According to r2SCAN meta-GGA, manganese(II) selenide (space group No. 186) (remark: not the ground state) has a calculated band gap of 1.0 eV. Measurements on MnSe (P63mc) find a band gap of 3.5 eV (nanostructure, optical gap).
At the DFT (PBEsol) level, barium hexafluoroiridate(IV) (space group No. 166) shows an energy of formation of -2.4 eV/atom.
According to BEEF-vdW, Al$_4$Ir$_2$Fe (space group No. 123) has an energy of formation of -0.6 eV/atom.
According to HSE06 hybrid DFT, Ni$_3$PdV$_2$ (space group No. 123) has a lowest optical phonon at the zone centre (negative if imaginary) of 86.68 cm⁻¹.
At the PET-MAD-S 1.6+D3(BJ) (machine-learned potential) level, C$_6$H$_4$S$_4$ (space group No. 14) (external pressure of 1.5 GPa) shows a volume of 12 Å³/atom. Measurements on C6H4S4 (P21/c) at ambient pressure find a volume of 13.96 Å³/atom (150 K, diffraction).
According to Stillinger-Weber (force field), HgCdSTe (space group R3m) (-1% biaxial strain in the (0001) plane) has a volume of 29 Å³/atom.
According to DFT (PBEsol), Cd4SeTeS2 (space group Amm2) (-1.6% biaxial strain in the (100) plane) has an energy relative to the unstrained cell of 3.800 meV/atom and a mean in-plane stress, positive in tension of -1.283 GPa.
According to r2SCAN meta-GGA, AlCuRh$_2$ (space group No. 10) has an energy of formation of -0.4 eV/atom.
At the optB88-vdW level, MnTiF6 (space group Fm-3m) (-1% biaxial strain in the (111) plane) shows a largest spin moment on one atom of 4.532 μB.
According to DFT (PBEsol), Co$_3$PtGe$_2$ (space group No. 187) has a density of states within about 0.2 eV of the Fermi level of 0.939 states/eV per atom, a spin polarisation near the Fermi level of -26.40 % and a largest spin moment on one atom of 0.552 μB.
According to rSCAN, IrSi$_2$ (space group No. 225) has a volume of 15 Å³/atom.
According to r2SCAN+SOC, ScZr4In (space group Cmmm) has a volume of 23 Å³/atom.
According to rVV10, AsSbSeTe$_2$ (space group No. 160) has an energy of formation of -0.1 eV/atom.
At the r2SCAN+rVV10 level, V2MoS2Se4 (space group P3m1) shows a lattice constant a of 3.272 Å, a lattice constant c of 19.67 Å, a density of 5.261 g/cm³ and a mean distance to the nearest neighbour of 2.460 Å.
According to r2SCAN+SOC, InTe$_2$ (space group No. 164) (+1% (10$\bar{1}$0) biaxial strain, out-of-plane dimension fixed) has a density of states within about 0.2 eV of the Fermi level of 0.569 states/eV per atom and a mean Fermi velocity of 6.661 10⁵ m/s.
At the r2SCAN meta-GGA level, ferrous sulfide (space group No. 187) (at the lattice parameters of TiS) shows a density of states within about 0.2 eV of the Fermi level of 0.549 states/eV per atom, a mean Fermi velocity of 2.201 10⁵ m/s, a spin polarisation near the Fermi level of -4.57 % and a largest spin moment on one atom of 3.487 μB. As measured, unstrained FeS (P-62c) has an ordered moment of 3.21 μB (for Fe).